{"compound": "KLaPbF6", "space_group": "P3", "method": "HSE06", "volume per atom [Å³/atom]": 15.9}
{"compound": "Rb3CuI2", "space_group": "No. 71", "system": "+1.5% (001) biaxial strain, out-of-plane dimension fixed", "method": "HSE06", "mean distance to the closest neighbouring atom [Å]": 3.717, "distance from rubidium to the closest atom in its first coordination shell [Å]": 3.703, "first-shell Rb bond distance (max.) [Å]": 3.759}
{"compound": "BaSi2", "space_group": "P4332", "system": "+2.4% biaxial strain in the (001) plane", "method": "PET-OMat-S (machine-learned potential)", "remark": "without LO-TO splitting", "ω_max(Γ) [1/cm]": 321, "experiment": "BaSi2 (orthorhombic, Pnma): highest zone-centre phonon = 486 cm⁻¹ (film, Raman microscopy)"}
{"compound": "VN", "space_group": "No. 109", "method": "r2SCAN", "remark": "without LO-TO splitting", "ω_max(Γ) [1/cm]": 687}
{"compound": "Ga3AlB3N7", "space_group": "R3m", "system": "at 12 GPa", "method": "PET-OMAD-S (machine-learned potential)", "volume per atom [Å³/atom]": 8.5}
{"compound": "Zr2Sn", "space_group": "No. 139", "method": "LDA", "volume per atom [Å³/atom]": 21.0}
{"compound": "SrPd2Zn", "space_group": "R-3m", "method": "BEEF-vdW", "density of states within about 0.2 eV of the Fermi energy [states/eV per atom]": 0.376, "⟨vF⟩ [10⁵ m/s]": 6.727}
{"compound": "TaSi3C4", "space_group": "No. 160", "method": "GFN1-xTB (tight binding)", "calculated energy gap [eV]": 0.00}